First-principles data

Task: estimate the DFT-r2SCAN result for CrVO5 (C2).
Answer: heat of formation -2.1 eV/atom

Task: estimate the DFT-r2SCAN result for KYTh3As5 (R3m).
Answer: atomic volume 29 Å3/atom

Q: What does our DFT code (PBEsol) give for Si: silicon with 1 Al, 1 Si and 1 H added, in charge state +2, structure 264d0d?
A: The energy relative to the starting structure is -0.93 eV.

Task: estimate the r2SCAN+rVV10, against HSE06's band edges result for the H_i defect in KYSiSe4 (#4).
Answer: donor ionisation energy (EC − ED) 1.38 eV, energy of the defect's acceptor level (E_VBM = 0) 1.74 eV and depth of the deepest CTL from the closest band edge 1.38 eV

Q: What does r2SCAN with independent particles and HSE06's gap, at 589 nm give for Rb2CaMgCl6 (#87) (gap: HSE06, wavelength: 589, thickness: 500)?
A: The index of refraction at λ = 589 nm (if hν is below the direct bandgap) is 1.68 and the birefringence at 589 nm (if below the direct band gap) is 0.003.

Task: estimate the r2SCAN+rVV10 result for a Th3N3H2(0001) slab (#160).
Answer: γ_surf 0.9 J/m2

Task: estimate the r2SCAN ΔSCF with a full core hole result for the NH-bridged Si dimer with Br on the left atom and Cl on the right at a strain of +1.5%.
Answer: ΔEB(Si 2p) of the right atom 1.25 eV

Q: What does r2SCAN+rVV10 give for Cs2Pt3Ge2Si2 (#23)?
A: The heat of formation is -0.4 eV/atom.

Task: estimate the DFT-r2SCAN result for an AlOF(010) slab (#31).
Answer: γ_surf 0.5 J/m2

Task: estimate the RPBE result for the (010) surface of TiMoRu2P2 (P21/m).
Answer: ΔE_N (RPBE) -1.75 eV

Task: estimate the HSE06+D3 result for MgCl2 (#166).
Answer: computed energy band gap 7.1 eV
In the lab, it shows a band gap of 9.2 eV.

Task: estimate the HSE06, with the vacuum from r2SCAN+rVV10 result for the (001) surface of ZnPdSb2F16 (P-1).
Answer: IP (HSE06) 12.18 eV and depth of the HSE06 conduction band minimum below the vacuum level 8.34 eV

Q: What does r2SCAN+rVV10 give for Ba2CdCl2F4 (#68)?
A: The magnetic moment per atom is 0.0 Bohr magnetons per atom.

Task: estimate the DFT-r2SCAN result for ordered Zr0.5Ti0.5C (#166).
Answer: computed energy band gap 0.0 eV

Task: estimate the DFT-r2SCAN result for a Zr3Cu4Ge4(011) slab (#71).
Answer: vacuum work function 3.8 eV

Q: What does PET-MAD (on structures that it relaxed, not DFT) give for a PtPb2(110) slab (#225)?
A: The activation energy for dissociative chemisorption of H2S(g) (ML potential energies and geometries) is 0.00 eV and the ΔE‡(H2S* dissociation, MLIP//MLIP) is 0.43 eV.

Q: What does vdW-DF3-opt2 give for KAs4O6Br (#191)?
A: The atomic volume is 18 Å3/atom.
Experiment gives KAs4O6Br (P6/mmm) a volume of 17.91 Å³/atom (diffraction).

Q: What does VASP (PBEsol) give for the Σ5(310) symmetric tilt grain boundary of Nb with segregated B and C?
A: The GB energy is -0.497 J/m2, the solute segregation energy is -1.93 eV per solute and the embrittlement energy is -1.36 eV per solute.

Task: estimate the DFT-PBE result for LaCoSi (#129).
Answer: heat of formation -0.7 eV/atom

Q: What does r2SCAN+rVV10 give for BaAl2Te4 (P4/nbm)?
A: The magnetic moment per atom is 0.0 Bohr magnetons per atom.

Q: What does DFT-r2SCAN give for CrIr (#51) (spin-unpolarized)?
A: The atomic volume is 13 Å3/atom.

Q: What does HSE06+D3 give for ZnIn2TeS3 (P2/m)?
A: The computed lowest direct bandgap is 1.74 eV, the density is 5.03 g/cm3 and the energy above the lowest-energy combination of other phases is 46 meV per atom.

Task: estimate the DFT-r2SCAN result for CsTcO4 (Pnma).
Answer: self-trapping energy EST of a hole 1.03 eV and depth of the in-gap state of the self-trapped hole 2.41 eV

Q: What does DFT-r2SCAN give for Ca3BN3 (#176)?
A: The heat of formation is -1.2 eV/atom.

Task: estimate the DFT-r2SCAN result for Ba4Al2Hf2O11 (#166).
Answer: computed energy band gap 4.1 eV

Q: What does DFT-PBEsol give for LaRh (P63/mmc)?
A: The computed energy band gap is 0.0 eV.

Task: estimate the r2SCAN+rVV10 result for ZnSO4 (Pnma).
Answer: heat of formation -1.6 eV/atom
Measurements on it find a formation enthalpy of -982.8 kJ/mol (orthorhombic, 298 K).

Q: What does DFT-r2SCAN give for NpTe2 (Immm)?
A: The heat of formation is -1.3 eV/atom.

Q: What does r2SCAN, with faces that a learned potential relaxed and DFT didn't give for Ca2Ir5B2As (#127)?
A: The energy of formation of a 5 nm nanocrystal based on surface slabs optimised with an ML potential instead of DFT is -0.293 eV/atom.

Task: estimate the a learned potential, harmonic, on a structure that the potential relaxed and DFT didn't result for SrCaHg2O4 (#166).
Answer: MLIP-predicted lowest ω_opt(Γ) (< 0 if imaginary) 15 cm-1, MLIP highest zone-center phonon frequency without the non-analytical correction 743 cm-1, minimum phonon frequency over cell-doubling q-points with a machine-learned interatomic potential (negative values denote imaginary frequencies) 7 cm-1, most negative phonon frequency (MLIP, 0 if no imaginary modes) 0 cm-1, maximum phonon frequency (machine-learning potential) 758 cm-1 and average vibrational frequency calculated with a machine-learned force field 269 cm-1

Task: estimate the DFT-r2SCAN result for TmIn2 (Cmmm).
Answer: density 9.04 g/cm3, energy above the lowest-energy combination of other phases -5 meV per atom and total density of states (TDOS) at EF 0.45 per eV per atom

Q: What does VASP (HSE06 single points, Freysoldt) give for an uncomplexed tin point defect in HfO2 with μ(O) at −1 eV relative to its reference (remark: Fermi level 2 eV below the conduction edge)?
A: The E_form is 0.600 eV.